Simulation summary

Q: What does rev-vdW-DF2 give for the lutetium germanide LuGe$_{2}$ (Cmmm, orthorhombic) (+2% (100) biaxial strain) (remark: doubtful: the cell isn't fully relaxed)?
A: The density of states within about 0.2 eV of the Fermi energy is 0.399 states/eV per atom, the energy difference ΔE with respect to the unstrained lattice is 4.567 meV atom⁻¹ and the average in-plane normal stress (+ tensile, − compressive) is 2.285 GPa.

Task: estimate the GGA-PBEsol result for Ru$_{5}$Cu$_{2}$Al$_{3}$ intermetallic (P2/m, monoclinic) (under an applied pressure of 15 GPa).
Answer: mean atomic volume 12.2 Å³/atom

Q: What does r²SCAN give for the hafnium oxide Hf$_{6}$O (P$\bar{3}$1c, trigonal)?
A: The mean atomic volume is 19.4 Å³/atom.

Q: What does MACE-MPA-0 (machine-learned potential) give for NiAs-type FeTe (-1% [0001] uniaxial strain)?
A: The energy difference ΔE with respect to the unstrained lattice is 0.634 meV atom⁻¹ and the σ (uniaxial, tension positive) is -1.111 GPa.

Q: What does PET-OMat-S+D3(BJ) (machine-learned potential) give for As2Se3 (C2/m) (+2% biaxial strain in the (100) plane)?
A: The energy difference ΔE with respect to the unstrained lattice is 5.197 meV atom⁻¹ and the average in-plane normal stress (+ tensile, − compressive) is 1.732 GPa.

Task: estimate the GGA-PBEsol result for Mg2SSe (P-4m2) (+0.5% uniaxial strain along [110]).
Answer: mean atomic volume 24.3 Å³/atom

When MnNi (Pm-3m) is measured, the volume is 13.23 Å³/atom (diffraction).
Task: estimate the GGA-PBEsol result for B2 MnNi (Pm$\bar{3}$m, cubic).
Answer: mean atomic volume 11.8 Å³/atom

Task: estimate the GGA-PBE result for Hf2Ta5C7 (I4/mmm) (+3% uniaxial strain along [110], other dimensions held).
Answer: density of states within about 0.4 eV of the Fermi energy 0.299 states/eV per atom, energy difference ΔE with respect to the unstrained lattice 19.07 meV atom⁻¹ and σ (uniaxial, tension positive) 16.67 GPa

Q: What does MACE-MPA-0 (machine-learned potential) give for TiVO4 (Pmn21) (+1.5% biaxial strain in the (001) plane, other dimensions held)?
A: The energy difference ΔE with respect to the unstrained lattice is 6.287 meV atom⁻¹ and the average in-plane normal stress (+ tensile, − compressive) is 5.566 GPa.

Task: estimate the PET-OMat-S (machine-learned potential) result for Zn2NCl (P3m1).
Answer: compression modulus 41 GPa

Task: estimate the GFN1-xTB (tight binding) result for the titanium oxide TiO$_{2}$ (Pnma, orthorhombic) (remark: doubtful: it relaxed to a cell whose proportions differ from the given one's by over 8%).
Answer: ΔE (vs. C2/m phase) 132.5 meV atom⁻¹

Task: estimate the PET-OMat-S (machine-learned potential) result for Ir$_{3}$NiGe$_{2}$Si$_{2}$ (Pm, monoclinic) (remark: without LO-TO splitting).
Answer: highest-frequency Γ mode without LO–TO splitting 420 cm^-1